Calculated properties

Task: estimate the LDA result for the (110) cubic intermetallic CoAuCuIn surface in F-43m (6.4 Å thick).
Answer: average nearest-neighbour interatomic distance 2.582 Å, vertical distance between the film's topmost and bottommost nuclei 4.722 Å and minimum distance between any two atoms 2.527 Å

Q: What does RPBE give for the (111) fcc Co surface (18.3 Å thick)?
A: The surface energy γ is 1.9 J/m2.
As measured, Co (Fm-3m) has a mean surface energy of 2.282 J/m² (high temperature, near melting point).

Task: estimate the HSEsol result for the (11-20) rhombohedral cesium sodium fluoride CsNaF2 surface in R-3m (5.7 Å thick).
Answer: electron affinity χ 1.0 eV

Task: estimate the PBEsol result for orthorhombic tantalum niobium molybdenum phosphide TaNbMoP3 in Amm2.
Answer: DOS within ~0.4 eV of E_F 0.349 states/eV per atom

Task: estimate the HSE06@PBE result for the (11-20) surface of MgZnSe2 in R3m (6.1 Å film).
Answer: electron affinity χ 3.2 eV

Task: estimate the PBEsol result for orthorhombic tungsten molybdenum nitride W4MoN5 in Amm2.
Answer: DOS within ~0.4 eV of E_F 0.508 states/eV per atom, Hill shear modulus 173.7 GPa, VRH Young's modulus 455.1 GPa and isotropic Poisson ratio (VRH) 0.310

Task: estimate the PBE0@PBE result for SiO2 in P1.
Answer: calculated largest eigenvalue gap in the neighborhood of the Fermi level 8.309 eV and calculated ε(lowest unoccupied) − ε(highest occupied) 8.309 eV
When SiO2 (quartz, P3121) is measured, the band gap is 9.0 eV (approximate).

Task: estimate the r2SCAN result for the (10-10) hexagonal intermetallic Mn3Pt surface in P6_3/mmc (8.9 Å thick) (remark: doubtful).
Answer: electron work function 5.0 eV

Task: estimate the PBEsol result for GaCl2 in Pnna.
Answer: volume per atom 27 Å3/atom
In the lab, it shows a volume of 27.92 Å³/atom (diffraction).

Task: estimate the PBE result for orthorhombic Li2GeO3 in Cmc2_1.
Answer: calculated lowest direct bandgap 3.717 eV
In the lab, it shows an optical gap of 6.0 eV.

Task: estimate the PBEsol result for the (010) orthorhombic Ta3CN2 surface in Amm2 (13.5 Å thick).
Answer: calculated band gap E_g 0.0 eV

Task: estimate the r2SCAN result for the (001) orthorhombic lutetium silver selenide LuAgSe2 surface in P2_12_12_1 (13.4 Å thick).
Answer: average nearest-neighbour interatomic distance 2.642 Å, vertical distance between the film's topmost and bottommost nuclei 13.20 Å and minimum distance between any two atoms 2.517 Å